Computed values

Within r2SCAN+rVV10, HfScMgRb3O6 (P-6c2, hexagonal) is found to have an atomic volume of 14.4 Å³/atom.

Within r²SCAN, ScCo2 (P63/mmc) (no spin) is found to have an atomic volume of 13.0 Å³/atom. When ScCo2 (Fd-3m) is measured, the volume is 13.63 Å³/atom (diffraction).